First-principles data

PBE+U predicts that orthorhombic BaScVO$_{4}$ (space group No. 63) has a formation energy of -2.87 eV per atom.
PET-MAD-S 1.6+D3(BJ) (machine-learned potential) gives MgZn4S3Se2 (space group R3m) (remark: without LO-TO splitting) a highest Γ-point phonon frequency of 378 cm-1.
DFT (LDA) gives trigonal Pb₃SSeTe (space group P3m1, trigonal) a formation energy of -0.57 eV per atom.
r2SCAN+rVV10 gives trigonal Hf$_{2}$ZrSe$_{6}$ (space group No. 162) (pressurized to 1.5 GPa) an atomic volume of 24.3 Å3/atom.
MACE-MPA-0 (machine-learned potential) predicts that rhombohedral Ag$_{3}$LiCl$_{2}$Br$_{2}$ (space group No. 166) (pressurized to 1 GPa) has an atomic volume of 21.9 Å3/atom.
r2SCAN+rVV10 predicts that tetragonal ordered Sc$_{0.5}$In$_{0.5}$N (space group No. 123) (pressurized to 3 GPa) has an atomic volume of 11.9 Å3/atom.
DFT-PBEsol predicts that HfTiO4 (space group P4/nbm) (started as Pban) has a formation energy of -3.38 eV per atom. Experimentally, HfTiO4 (orthorhombic alpha-PbO2 type, disordered, Pbcn) has a formation enthalpy of -2034 kJ/mol, or -3.513 eV/atom (powder, 298 K, oxide-melt solution calorimetry with tabulated oxide enthalpies).
GW (G₀W₀@PBE) predicts that cubic AgBr (space group No. 225) (in the unit cell of AgCl) has a computed E$_{g}$ (direct) of 4.134 eV. In the lab, unstrained AgBr (phase not stated) shows a smallest direct gap of 4.44 eV (4.2 K, exciton peak plus binding energy, optical absorption).
DFT-PBEsol predicts that orthorhombic ordered PdGe$_{0.5}$Si$_{0.5}$ (space group No. 26) (under biaxial strain of +3% in the (001) plane) has a longest Si bond length in the first coordination shell of 2.879 angstrom and a perpendicular strain ε$_{⊥}$ along the (001) normal of -2.538 %.
DFT (LDA) predicts that trigonal ordered In$_{0.125}$Ga$_{0.875}$S (space group No. 156) (remark: doubtful: it includes the strain energy of another functional's geometry) has a formation energy of -0.72 eV per atom.
DFT-PBEsol predicts that tetragonal ordered Ge$_{0.2}$Si$_{0.8}$C (space group No. 119) (uniaxially strained by -1.2% along [110]) has a m$_{e}$* of 0.30 mₑ.
DFT-PBEsol predicts that antiperovskite Sr3PbO (space group Pm-3m) has an atomic volume of 26.9 Å3/atom. Experimentally, Sr3PbO (Pm-3m) has a volume of 27.32 Å³/atom (diffraction).
HSE06@PBE predicts that Ga2S2Se (space group Imm2) (-1.2% biaxial strain in the (100) plane) has a computed energy gap of 1.41 eV.
DFT-PBEsol predicts that cubic ordered Mg$_{0.5}$Zn$_{0.5}$Al$_{2}$O$_{4}$ (space group No. 216) (remark: doubtful) has a harmonic mean of the directional hole effective masses of 1.081 mₑ.
PBE+D3(BJ) predicts that NbW2MoS8 (space group Pmm2) (+3% biaxial strain in the (010) plane) has a DOS within ~0.4 eV of E$_{F}$ of 0.230 states/eV per atom, a ΔE vs. the undeformed cell of 25.07 meV per atom and a direction-averaged in-plane stress σ$_{ip}$ (positive for tension) of 7.473 GPa.
HSE06@PBE predicts that SbSI (space group P21/m) (-0.5% uniaxial strain along [100]) has a computed E$_{g}$ (direct) of 2.093 eV. When unstrained SbSI (phase not stated) is measured, the smallest direct gap is 2.03 eV (thermoabsorption).
MEAM (force field) gives rhombohedral CoCu (space group No. 166) an atomic volume of 11.6 Å3/atom.
DFT-PBE predicts that IrFe (space group R-3m) has an atomic volume of 13.4 Å3/atom.
DFT-PBE gives tetragonal Pb$_{2}$CGe (space group No. 115) (remark: doubtful) a cell parameter along the c axis of 6.322 angstrom.
GLLB-SC predicts that monoclinic Li$_{2}$AsPS$_{6}$ (space group No. 8) has a harmonic mean of the directional hole effective masses of 1.322 mₑ.
DFT-r2SCAN gives Zr4CrC2N3 (space group I4/mmm) a D$_{calc}$ of 6.660 g/cm^3, an avg. NN distance r$_{NN}$ of 2.201 angstrom, an a-axis lattice constant of 3.260 angstrom, a cell parameter along the c axis of 22.66 angstrom and an average of the 6 shortest interatomic distances from the Cr site of 2.269 angstrom.
PBE+D3(BJ) gives trigonal ordered W$_{0.25}$Mo$_{0.75}$SSe (space group No. 156) (under biaxial strain of -1.2% in the (0001) plane) an a-axis lattice constant of 3.174 angstrom, a cell parameter along the c axis of 24.97 angstrom, a D$_{calc}$ of 6.983 g/cm^3, an avg. NN distance r$_{NN}$ of 2.449 angstrom, a minimum first-shell distance around Mo of 2.396 angstrom and a longest Mo bond length in the first coordination shell of 2.517 angstrom.
r2SCAN+rVV10 gives trigonal ordered HfS$_{0.6}$Se$_{1.4}$ (space group No. 156) a formation energy of -1.65 eV per atom.
DFT-r2SCAN predicts that Al3P2As (space group Imm2) (remark: doubtful) has a m$_{e}$* of 0.32 mₑ.